First-principles data

- rutile-type silica, no spin: r2SCAN meta-GGA atomic volume 8 Å³/atom [measured: SiO2 (P42/mnm): volume 7.75 Å³/atom (diffraction)]
- Lu₃TaO₄N₂ (space group P2₁/c): HSE06 hybrid DFT theoretical band gap 4.0 eV
- AgCrF₅ (space group C2/c): r2SCAN+U theoretical density 4.59 g/cm3
- germylsodium (space group Pnma): r2SCAN meta-GGA total magnetic moment per atom 0.0 Bohr magnetons per atom
- Hf₂ZrO₆ (space group P-3m1): r2SCAN meta-GGA theoretical density 9.25 g/cm3, energy above the convex hull of competing phases 73 meV atom⁻¹, cohesive energy per atom 7.65 eV atom⁻¹
- NH₄HPI₃ (space group P-1): PBE+D3 theoretical band gap 2.3 eV
- silver nitrite (space group Imm2): optB86b-vdW atomic volume 13 Å³/atom [measured: volume 14.10 Å³/atom (diffraction)]
- CrNi₆Sb (space group Fm-3m): DFT (PBE) theoretical band gap 0.0 eV
- LaBiTe3 (space group R3m): DFT (PBE) atomic volume 39 Å³/atom
- K₂TlBiCl₆ (space group Pc): HSE06 hybrid DFT theoretical smallest direct band-gap energy Eg,dir 4.96 eV
- cerium sesquicarbide (space group I-43d): r2SCAN meta-GGA total magnetic moment per atom 0.0 Bohr magnetons per atom
- Cs2HgZnF6 (space group Fm-3m): r2SCAN meta-GGA optical dielectric constant calculated with r2SCAN 2.83
- Na₅P₃S₁₀ (space group C2): r2SCAN+rVV10 total magnetic moment per atom 0.0 Bohr magnetons per atom
- CrVN₂ (space group Pmm2): r2SCAN+rVV10 (remark: the magnetic order is undecided) largest atomic magnetic moment 2.22 Bohr magnetons, magnetization 0.00 T, abs((N_↑ − N_↓)/(N_↑ + N_↓)) at EF 0.0 %, energy of the lowest non-ferromagnetic order relative to the ferromagnetic state -211 meV per magnetic atom
- cesium lead bromide (space group C2/m): HSEsol theoretical band gap 3.6 eV
- RhPtAl2 (space group P21): r2SCAN meta-GGA atomic volume 14 Å³/atom